[RPBE] orthorhombic Ni₃Ga₂Al (space group Cmmm), (010)-oriented surface, slab: large: ΔE_ads(CO) at the RPBE level = -0.87 eV
[DD-r²SCANH with spin-orbit coupling] SrCuScS3 (space group Cmcm): DD-r2SCANH minimum direct gap minus fundamental gap = 0.20 eV
[r²SCAN] tetragonal HfNi₄Si₂ (space group P4₂/mnm): volume per atom = 12.3 Å³ per atom
[r²SCAN+rVV10] Mg4SbTe2Br (space group I-42m): bulk elastic modulus = 33 GPa
[LDA] orthorhombic Zr₆Al₄N₃ (space group Cmcm): mass per unit volume = 5.92 g/cm3, decomposition energy (negative if stable) = 56 meV atom⁻¹, N(EF) = 0.34 per eV per atom
[the study of doping limits (r²SCAN+rVV10, against HSE06's band edges)] tetragonal SnO: EC − EF at the n-type doping limit = -0.64 eV, p-type doping limit above the VBM = -0.62 eV, min(n-type doping limit below CBM, p-type doping limit above VBM) = -0.64 eV
[r²SCAN] rocksalt ScN: volume per atom = 11.4 Å³ per atom [lab value: volume 11.46 Å³/atom (diffraction)]
[RPBE] ε-Ag3Sn (space group Pmmn), (100) surface: vacuum work function = 4.29 eV
[r²SCAN] trigonal Co₈NiCu₆ (space group P3m1): volume per atom = 11.0 Å³ per atom
[r²SCAN+rVV10] Mg3Hg2Se5 (space group I-4m2): bulk elastic modulus = 52 GPa
[r²SCAN] LiAuAl2 (space group Fm-3m), (110) surface: γ_surf = 0.50 J/m²
[r²SCAN+rVV10] Mg2HfTe4 (space group Cmmm), interstitial Ag (remark: may include the filling of a band): Eb of one added Ag atom = -0.89 eV